First-principles data

We ran r2SCAN+rVV10 on NaCuInCl₆ in C2 and found that its electron effective mass along b is 5.8 m_e.

When Sr₂Pt₄GaAl₃ in P4̄m2 is calculated with r²SCAN, the maximum ρλ over the transport axes is 31.4 ×10⁻¹⁶ Ω m².

When Ba₂Ca₃Bi₄ in P2₁/c is calculated with r2SCAN+rVV10, the elastic constant C46 is 0.5 GPa.

When Y₄CuGe₈ in Pmm2 is calculated with r²SCAN, the volume-specific absorption cross-section σ_abs/V of a small sphere in H₂O (400–700 nm) is 16 μm²/μm³ and the volume-specific absorption cross-section σ_abs/V of a small sphere in H₂O (700–1350 nm) is 5.3 μm²/μm³.

We ran r²SCAN on BaNiCuSi in P-3m1 and found that its hyperbolic bandwidth is 0.04 eV and its mean imaginary part of the interband dielectric function from 800 to 2500 nm is 18.

When ScZrAu₂ in P4/mmm is calculated with r²SCAN, the Vzz(Sc) is 0.84 ×10²¹ V/m², the asymmetry parameter of the electric field gradient at Sc is 0.00, the absolute value of the nuclear quadrupole coupling constant of scandium is 4.45 MHz, the Sc NQR frequency ν_NQR (highest line) is 0.954 MHz, the Vzz(Zr) is 1.26 ×10²¹ V/m² and the asymmetry parameter of the electric field gradient at Zr is 0.00.

When MgBeS₂ in P4̄m2 is calculated with HSE, the calculated electronic band gap is 4.24 eV.

When K₂LiP in Cmcm is calculated with r2SCAN+rVV10, the valence-band separation Ev1 − Ev2 is 0.00 eV.

When Cs₂VI₄Br₂ in P1̄ is calculated with r2SCAN+U+rVV10, the V-site μ_spin magnitude (incl. SOC) is 1.24 μ_B and the total spin magnetic moment with spin-orbit coupling is 1.05 μB per formula unit.

We ran r²SCAN on PdTi3S6 in P-31c and found that its V/N is 18.1 Å³ per atom.

We ran r2SCAN+rVV10 on CsEuVS₄ in P2₁/m and found that its electron effective mass along b is 1.4 m_e, its effective mass of electrons along the crystallographic a axis is 2.8 m_e and its effective electron mass along c* is 29 m_e.

We ran r²SCAN on Sc₂ZrRu₃ in P4/mmm and found that its Sc 3d PDOS at EF (states/eV/Sc atom) is 0.33, its Zr 4d PDOS at EF (states/eV/Zr atom) is 0.35 and its Ru 4d PDOS at EF (states/eV/Ru atom) is 0.36.

We ran r²SCAN on Pt2Cu3 in C2/m and found that its K0 is 203 GPa.

We ran r²SCAN on Cu₂MgF₆ in Pnnm and found that its total magnetic moment per atom is 0.00 Bohr magnetons per atom.

When Na3AgBr4 in Pm-3m is calculated with r2SCAN+rVV10, the average Bader volume of Na is 9.3 Å^3, the average Bader volume of Ag is 20.9 Å^3 and the average Bader volume of Br is 37.7 Å^3.

When W3Mo3B4 in Amm2 is calculated with r²SCAN (remark: metallic, and in good metals electrons carry most of the heat), the B/G is 1.76, the longitudinal wave velocity is 6.75 km/s, the sound velocity vT (shear mode) is 3.84 km/s, the average acoustic velocity is 4.27 km/s, the characteristic Debye temperature Θ is 565 K and the glass limit of κ_lat is 1.6 W/m·K.

We ran r2SCAN+rVV10 on C₁₀H₁₂F₆NO₂P in P1̄ and found that its effective mass of electrons at an angle of 21° to [11̄0] is 3.4 m_e, its effective mass of electrons at an angle of 20° to [111] is 5.7 m_e and its effective mass of electrons at an angle of 11° to [011̄] is 7.4 m_e.

We ran r²SCAN on Ti2Zn2In in Cmmm and found that its unscreened plasma energy of the conduction electrons is 2.48 eV, its minimum unscreened plasma energy over polarizations is 1.56 eV, its lowest plasmon energy is 14.58 eV, its −ε′/ε″ (633 nm) is 0.06, its solar absorptance αs (opaque) is 45 % and its luminous transmittance of a 10 nm thick film is 28 %.

We ran r²SCAN on NbVIr6 in P-6m2 and found that its shortest Ir–Ir bond length is 2.69 angstrom, its dNN(V–Ir) is 2.70 angstrom and its dNN(Nb–Ir) is 2.72 angstrom.

When SrLaAuSeS₂ in Cmcm is calculated with r²SCAN, the Eg (r2SCAN, no SOC) is 1.95 eV.

When Ho₆FeBi₂ in P6̄2m is calculated with r2SCAN+rVV10, the V/N is 27.0 Å³ per atom. As measured, it has a volume of 27.00 Å³/atom (diffraction).

When Zr₂Cu₂Ga in Immm is calculated with r²SCAN, the formation energy per atom is -0.31 eV per atom.

We ran r2SCAN with spin–orbit coupling on CrN in Cmcm and found that its μ_orb of Cr (spins ∥ b) is -0.017 μ_B and its μ_orb of Cr (spins ∥ a) is -0.017 μ_B.

When Ba₂ThUS₆ in P2₁/c is calculated with r2SCAN+rVV10, the V/N is 28.9 Å³ per atom.